First-principles data

Calculations on D03 Fe$_{3}$Ge with LDA yield a net moment of 1.17 μB/atom. In experiments on it, the saturation moment per atom is 1.323 μB (saturation magnetisation).

Calculations on Na4ZnAs2 [R-3m] with PBEsol yield a calculated band gap of 0.53 eV.